We ran r2SCAN on cubic Co₂VGa in #225 and found that its volume is 11.7 Å³/atom. Measurements on it find a volume of 12.08 Å³/atom (diffraction).

When triclinic C₈H₈ClN₃O₅Ru in #2 is calculated with r²SCAN+rVV10, the electrons per atom (filled shells, Ru 4d) is 6.9, the band centre from the valence band top (filled shells, Ru 4d) is -2.55 eV, the electrons per atom (filled shells, C 2p) is 2.5, the band centre from the valence band top (filled shells, C 2p) is -5.66 eV, the electrons per atom (filled shells, O 2p) is 4.4 and the band centre from the valence band top (filled shells, O 2p) is -5.18 eV.

When tetragonal Ti₂FeNiPt₂Ga₂ in #115 is calculated with r2SCAN, the shear modulus is 45.0 GPa, the Young's modulus is 125 GPa, the Poisson ratio is 0.39, the density is 11 g/cm³, the hydrostatic bulk modulus is 188 GPa and the universal anisotropy index is 4.1.

When tetragonal LaMgIn₅ in #123 is calculated with r2SCAN, the resistivity times mean free path along worst axis is 19.4 ×10⁻¹⁶ Ω m².

We ran r2SCAN on rhombohedral Li₄MnSc₃S₈ in #166 and found that its net moment is 0.25 μB/atom.

When C16H12N8S2 in P-1 is calculated with HSE06, the theoretical band gap is 2.78 eV.

We ran r²SCAN+U on monoclinic CoMnO₃ in #12 and found that its energy above hull is 85 meV/atom and its density is 5.36 g/cm³.

When ZnCoSi2O6 in Pbca is calculated with r²SCAN+U shifted to the HSE06 gap, the onset of direct absorption at 1 per μm is 4.98 eV, the theoretical onset above band gap is 0.06 eV, the onset of direct absorption at 10 per μm is 6.62 eV, the direct absorption at 589 nm is 0.00 per μm and the efficiency of an ideal solar cell 0.5 μm thick by direct absorption is 0.0 %.

When Sr3B2N4 in Pm-3m is calculated with HSE06, the theoretical band gap is 3.03 eV.

When monoclinic Lu₂Mo₄O₁₅ in #14 is calculated with HSE06, the theoretical band gap is 4.77 eV.

We ran r2SCAN on tetragonal SrMgPdGe₂ in #119 and found that its mean Bader charge (Sr) is 1.37 e, its mean Bader charge (Mg) is 1.56 e, its mean Bader charge (Pd) is -0.84 e and its mean Bader charge (Ge) is -1.04 e.

We ran r2SCAN on orthorhombic Hf₂ZrN in #52 and found that its states at the Fermi level per eV per atom of its element (Hf 5d) is 0.43, its states at the Fermi level per eV per atom of its element (Zr 4d) is 0.51 and its states at the Fermi level per eV per atom of its element (N 2p) is 0.041.

We ran r2SCAN on Sr2ScPd4Ge3 in P-4m2 and found that its theoretical band gap is 0.00 eV.

When monoclinic Rb₂LaPuSe₄ in #10 is calculated with r²SCAN+rVV10 shifted to the HSE06 gap, the refractive index at long wavelengths is 2.19, the electronic permittivity is 4.81, the refractive index at 589 nm is 2.34, the birefringence at long wavelengths is 0.172, the birefringence at 589 nm is 0.289 and the onset of direct absorption at 1 per μm is 2.43 eV.

When tetragonal MgIn₄Sn₅ in #123 is calculated with r2SCAN, the mean Bader charge (Mg) is 1.46 e, the mean Bader charge (In) is 0.05 e and the mean Bader charge (Sn) is -0.33 e.

When monoclinic Na₂SrI₂Br₂ in #12 is calculated with HSE06, the theoretical least direct gap is 4.28 eV, the theoretical band gap with spin-orbit coupling is 4.00 eV and the theoretical least direct gap with spin-orbit coupling is 4.00 eV.

We ran r2SCAN on orthorhombic La₃Cu₉In₂ in #71 and found that its interband ε2 (3 eV) is 9.9 and its interband ε2 (5 eV) is 6.1.

We ran r²SCAN+rVV10 shifted to the HSE06 gap on monoclinic Na₃Pm₂AcS₆ in #12 and found that its refractive index at long wavelengths is 2.22, its electronic permittivity is 4.92, its refractive index at 589 nm is 2.33, its birefringence at long wavelengths is 0.109, its birefringence at 589 nm is 0.130 and its Abbe number is 15.

When rhombohedral Ca₂Ag₁₇ in #166 is calculated with r2SCAN, the permittivity at 633 nm (ε1) is -17 and the permittivity at 633 nm (ε2) is 3.8.

We ran r²SCAN+rVV10 on orthorhombic Ba₂MnScTe₅ in #36 and found that its volume is 33.9 Å³/atom.

We ran r2SCAN on orthorhombic Mg₅Au₆ in #71 and found that its shear modulus is 25.8 GPa, its Young's modulus is 70.5 GPa, its Poisson ratio is 0.37, its density is 10.9 g/cm³, its hydrostatic bulk modulus is 88.4 GPa and its universal anisotropy index is 0.64.

We ran r2SCAN on orthorhombic Zn₁₃Ga₃ in #38 and found that its plasma frequency is 6.40 eV, its rms Fermi velocity is 10.2 ×10⁵ m/s, its resistivity times mean free path is 13.1 ×10⁻¹⁶ Ω m², its lowest plasma frequency is 6.27 eV, its highest plasma frequency is 6.64 eV and its resistivity times mean free path along best axis is 12.3 ×10⁻¹⁶ Ω m².

When monoclinic Li₄MnV₃(PO₄)₄ in #6 is calculated with HSE06, the sizes of the largest moments within atomic spheres (Mn) is 4.25 μB and the sizes of the largest moments within atomic spheres (V) is 2.30 μB.

We ran r2SCAN on orthorhombic ScZn₂ in #74 and found that its mean Bader basin volume (Sc) is 12.0 Å³ and its mean Bader basin volume (Zn) is 19.7 Å³.